DFT results

DFT (PBEsol) run on GaGe in I-4m2 finished: electronic DOS in a window of about ±0.2 eV centered on the Fermi energy = 0.440 states/eV per atom, ⟨v_F⟩ = 11.27 10⁵ m/s
DFT (PBE) run on NiZrSi2 in Pmn21, biaxially strained by +1.6% in the (001) plane finished: electronic DOS in a window of about ±0.2 eV centered on the Fermi energy = 0.286 states/eV per atom, total energy per atom referenced to zero strain = 6.287 meV atom⁻¹, mean in-plane stress σ_∥ (positive = tensile) = 4.446 GPa
DFT (PBEsol) run on SnSSe in P63mc, same cell size and shape as WSSe finished: electronic DOS in a window of about ±0.2 eV centered on the Fermi energy = 0.536 states/eV per atom
AM05 run on AlCu in Pm-3m finished: electronic DOS in a window of about ±0.2 eV centered on the Fermi energy = 0.320 states/eV per atom, ⟨v_F⟩ = 8.399 10⁵ m/s
DFT (PBE) run on SnSi2Ge3 in P3m1, 2 GPa finished: electronic DOS in a window of about ±0.2 eV centered on the Fermi energy = 0.049 states/eV per atom
LDA (VWN) run on MnRu4 in R-3m finished: electronic DOS in a window of about ±0.2 eV centered on the Fermi energy = 1.196 states/eV per atom
DFT (PBEsol) run on ScFeLa2O6 in P4/mmm finished: electronic DOS in a window of about ±0.2 eV centered on the Fermi energy = 0.391 states/eV per atom, spin polarisation near the Fermi level = -78.01 %, maximum spin magnetic moment on a single atom = 1.903 Bohr magnetons
DFT (PBEsol) run on L10 PdFe in P4/mmm finished: electronic DOS in a window of about ±0.2 eV centered on the Fermi energy = 0.631 states/eV per atom, ⟨v_F⟩ = 4.886 10⁵ m/s, spin polarisation near the Fermi level = -58.19 %, arithmetic mean of the Voigt and Reuss shear moduli = 89.60 GPa, Young's modulus E in the Hill approximation = 233.4 GPa, C11 = 364.9 GPa
PBE+D3(BJ) run on TaMoSe4 in P-6m2, +3% biaxial strain in the (0001) plane finished: electronic DOS in a window of about ±0.2 eV centered on the Fermi energy = 0.430 states/eV per atom, total energy per atom referenced to zero strain = 22.33 meV atom⁻¹, mean in-plane stress σ_∥ (positive = tensile) = 5.738 GPa
DFT (LDA) run on MoTiNbN3 in Amm2, biaxially strained by -1.6% in the (001) plane finished: electronic DOS in a window of about ±0.2 eV centered on the Fermi energy = 0.166 states/eV per atom, total energy per atom referenced to zero strain = 13.42 meV atom⁻¹, mean in-plane stress σ_∥ (positive = tensile) = -13.44 GPa
rev-vdW-DF2 run on PtTiS2Se2 in P-3m1, biaxially strained by +1% in the (0001) plane (remark: doubtful) finished: electronic DOS in a window of about ±0.2 eV centered on the Fermi energy = 0.340 states/eV per atom
DFT (PBE) run on PbNbCSn in P3m1, 2 GPa finished: electronic DOS in a window of about ±0.2 eV centered on the Fermi energy = 0.667 states/eV per atom, ⟨v_F⟩ = 3.765 10⁵ m/s
PBEsol+U run on corundum V2O3 (remark: doubtful) finished: electronic DOS in a window of about ±0.2 eV centered on the Fermi energy = 0.183 states/eV per atom, spin polarisation near the Fermi level = 99.99 %
DFT (LDA) run on AlBAs2 in P-6m2 (remark: doubtful) finished: electronic DOS in a window of about ±0.2 eV centered on the Fermi energy = 0.058 states/eV per atom
DFT (r2SCAN) run on Cu2YBaO5 in P4/mmm, biaxially strained by -0.75% in the (001) plane finished: electronic DOS in a window of about ±0.2 eV centered on the Fermi energy = 0.451 states/eV per atom, mean in-plane stress σ_∥ (positive = tensile) = -2.704 GPa
DFT (r2SCAN) run on delta-NbN finished: electronic DOS in a window of about ±0.2 eV centered on the Fermi energy = 0.439 states/eV per atom, ⟨v_F⟩ = 8.755 10⁵ m/s, arithmetic mean of the Voigt and Reuss shear moduli = 135.3 GPa, Young's modulus E in the Hill approximation = 356.6 GPa, E − E(WC-type) = 223.3 meV atom⁻¹, Poisson's ratio ν_H in the Hill approximation = 0.317 [measured: shear modulus = 165 GPa (Voigt average of elastic constants measured by neutron scattering), Young's modulus = 360 GPa (cubic, 298 K), Poisson's ratio = 0.26 (sound velocity)]
optB88-vdW run on Hf2PbC in P63/mmc finished: electronic DOS in a window of about ±0.2 eV centered on the Fermi energy = 0.369 states/eV per atom
WC run on TiTaSi2 in P-6m2 finished: electronic DOS in a window of about ±0.2 eV centered on the Fermi energy = 0.417 states/eV per atom, ⟨v_F⟩ = 6.590 10⁵ m/s
rSCAN run on AlInTe3 in Cm finished: electronic DOS in a window of about ±0.2 eV centered on the Fermi energy = 0.216 states/eV per atom
DFT (PBE) run on Ni3Rh3Mn2 in P-4m2 finished: electronic DOS in a window of about ±0.2 eV centered on the Fermi energy = 1.319 states/eV per atom, spin polarisation near the Fermi level = 37.01 %, maximum spin magnetic moment on a single atom = 3.104 Bohr magnetons
DFT (PBEsol) run on Co3PtSiS2 in R-3m, 10 GPa finished: electronic DOS in a window of about ±0.2 eV centered on the Fermi energy = 0.890 states/eV per atom, spin polarisation near the Fermi level = 9.34 %, maximum spin magnetic moment on a single atom = 0.520 Bohr magnetons
r2SCAN+rVV10 run on NiPd2PtSi4 in Pm finished: electronic DOS in a window of about ±0.2 eV centered on the Fermi energy = 0.271 states/eV per atom
DFT (r2SCAN) run on fluorite-type NiSi2 finished: electronic DOS in a window of about ±0.2 eV centered on the Fermi energy = 0.279 states/eV per atom, ⟨v_F⟩ = 7.386 10⁵ m/s
DFT (PBEsol) run on Sc4GeAlC2 in P-6m2, +3% uniaxial strain along [0001], other dimensions held finished: electronic DOS in a window of about ±0.2 eV centered on the Fermi energy = 0.478 states/eV per atom
DFT (r2SCAN) run on PtHfSi2 in Pmn21 finished: electronic DOS in a window of about ±0.2 eV centered on the Fermi energy = 0.264 states/eV per atom
DFT (r2SCAN) run on B19 TiPd in Pmma, +4.5% uniaxial strain along [010] finished: electronic DOS in a window of about ±0.2 eV centered on the Fermi energy = 1.222 states/eV per atom, ⟨v_F⟩ = 2.746 10⁵ m/s, total energy per atom referenced to zero strain = 17.81 meV atom⁻¹, tension-positive uniaxial stress = 6.562 GPa
DFT (PBEsol) run on rock-salt HgS, 6 GPa finished: electronic DOS in a window of about ±0.2 eV centered on the Fermi energy = 0.450 states/eV per atom, ⟨v_F⟩ = 5.881 10⁵ m/s
DFT (PBEsol) run on L10 CuAu in P4/mmm finished: electronic DOS in a window of about ±0.2 eV centered on the Fermi energy = 0.317 states/eV per atom, ⟨v_F⟩ = 10.27 10⁵ m/s
DFT (PBE) run on Mo in Im-3m finished: electronic DOS in a window of about ±0.2 eV centered on the Fermi energy = 0.635 states/eV per atom, ⟨v_F⟩ = 7.807 10⁵ m/s, isotropically averaged Drude plasma energy = 8.533 eV, directionally averaged resistivity–mean free path product = 6.095 10⁻¹⁶ Ω m² [measured: plasma energy = 7.5 eV; Mo (Im-3m): product of resistivity and mean free path = 6.2 10⁻¹⁶ Ω m² (film, 295 K, by Fuchs' model, Fuchs-Sondheimer fit of resistivity against thickness)]
DFT (PBE) run on MoWO6 in P4/mmm (remark: doubtful) finished: electronic DOS in a window of about ±0.2 eV centered on the Fermi energy = 0.080 states/eV per atom
PBE+D3(BJ) run on Ge, two-dimensional structure finished: electronic DOS in a window of about ±0.2 eV centered on the Fermi energy = 0.138 states/eV per atom, average in-plane Young's modulus of the sheet = 52.12 N/m
DFT (PBE) run on AlIn2P2As in P-3m1 finished: electronic DOS in a window of about ±0.2 eV centered on the Fermi energy = 0.423 states/eV per atom